| formula | space group | case | theory | remark | highest Γ-point phonon frequency [cm^-1] | experiment |
|---|---|---|---|---|---|---|
| LuRu2P2 | I4/mmm | - | SevenNet-0 (machine-learned potential) | without LO-TO splitting | 363 | - |
| Au3SF2 | Immm | +1.6% uniaxial strain along [100] | HSE06+D3(BJ) | without LO-TO splitting | 371 | - |
| LuIrF6 | R-3 | - | PET-OMat-S (machine-learned potential) | without LO-TO splitting | 632 | - |
| Ba2RuZnO6 | Fm-3m | uniaxial strain ∥ [111]: +1% | DFT (r2SCAN) | not the ground state; without LO-TO splitting | 711 | - |
| ordered Sn0.1Si0.3Ge0.6 | Cm | - | DFT (PBEsol) | without LO-TO splitting | 392 | - |
| Ti2Sn | P63/mmc | - | DFT (PBEsol) | without LO-TO splitting | 288 | - |
| HfVF6 | Fm-3m | - | DFT (PBEsol) | without LO-TO splitting | 624 | - |
| Tl2CdSnTe4 | I-42m | - | DFT (r2SCAN) | without LO-TO splitting | 182 | - |
| 4H-ZnS | P63mc | -1% uniaxial strain along [11-20] | DFT (PBEsol) | without LO-TO splitting | 339 | unstrained ZnS (F-43m): highest zone-centre phonon = 277 cm⁻¹ (Raman scattering at room temperature) |
| HfMoS2Te2 | P-3m1 | - | rVV10 | without LO-TO splitting | 279 | - |
| PbVO2H | P4/mmm | - | SevenNet-l3i5 (machine-learned potential) | not the ground state; doubtful: it relaxed to a cell whose proportions differ from the given one's by over 8%; without LO-TO splitting | 894 | - |
| carbon dioxide | R-3c | 2 GPa | r²SCAN+D3(BJ) | without LO-TO splitting | 2421 | CO2 (alpha-CO2 (cubic), Pa-3): highest zone-centre phonon = 2344 cm⁻¹ (film, 65 K, infrared transmission spectroscopy) |
| copper nitride | P6322 | - | MACE-MPA-0 (machine-learned potential) | without LO-TO splitting | 485 | Cu3N (cubic anti-ReO3, Pm-3m): highest zone-centre phonon = 629.1 cm⁻¹ (film, FTIR reflectivity and transmissivity) |
| YPd | Cmcm | in the YNi lattice | MACE-MPA-0 (machine-learned potential) | without LO-TO splitting | 201 | - |
| Rb2Au2HfS4 | C222 | - | DFT (PBEsol) | without LO-TO splitting | 354 | - |
| CrMo2Ir6Zn3 | Cmmm | - | SevenNet-l3i5 (machine-learned potential) | without LO-TO splitting | 298 | - |
| Ca4ZnO5 | I4 | strained +1.8% in shear between [001] and [110] | DFT (r2SCAN) | without LO-TO splitting | 453 | - |
| Pb4ZnS4Se | R3m | - | DFT (PBEsol) | without LO-TO splitting | 291 | - |
| Ga2O3 | C2/m | - | DFT (r2SCAN) | without LO-TO splitting | 742 | Ga2O3 (β, C2/m): highest zone-centre phonon = 766.7 cm⁻¹ (298 K, Ag(10), highest Raman-active mode) |
| CsCl-type titanium aluminide | - | - | SevenNet-0 (machine-learned potential) | without LO-TO splitting | 279 | - |
| KRbAuBr3I | Pm | - | DFT (r2SCAN) | without LO-TO splitting | 176 | - |
| Mo2Ge | P4/nmm | in the Ti2Ge lattice | hybrid DFT (HSE06) | without LO-TO splitting | 256 | - |
| SrHfN2 | P4/nmm | - | DFT (PBEsol) | without LO-TO splitting | 737 | - |
| In4Al3P6Sb | Cm | strained +3% in shear between [001] and [010] | DFT (PBEsol) | without LO-TO splitting | 426 | - |
| PtNi2Pb | I-4m2 | - | hybrid DFT (HSE06) | without LO-TO splitting | 190 | - |
| LiTlMoF6 | P312 | - | DFT (PBEsol) | without LO-TO splitting | 579 | - |
| KIBr2 | P63/mmc | - | hybrid DFT (HSE06) | without LO-TO splitting | 208 | - |
| PtAl | Pm-3m | in the PtCu lattice | AM05 | without LO-TO splitting | 289 | - |
| Hf2WSn3 | R-3m | - | DFT (PBEsol) | without LO-TO splitting | 301 | - |
| In4GaAs3Sb2 | R3m | +1.5% equibiaxial strain in (11-20) | SOGGA | without LO-TO splitting | 213 | - |
| ThOsH6 | R-3m | at 6 GPa | PBEsol+SOC | without LO-TO splitting | 2069 | - |
| zinc-blende beryllium oxide | - | 4 GPa | DFT (PBEsol) | without LO-TO splitting | 745 | BeO (bromellite, P63mc) at ambient pressure: highest zone-centre phonon = 1097 cm⁻¹ (Raman) |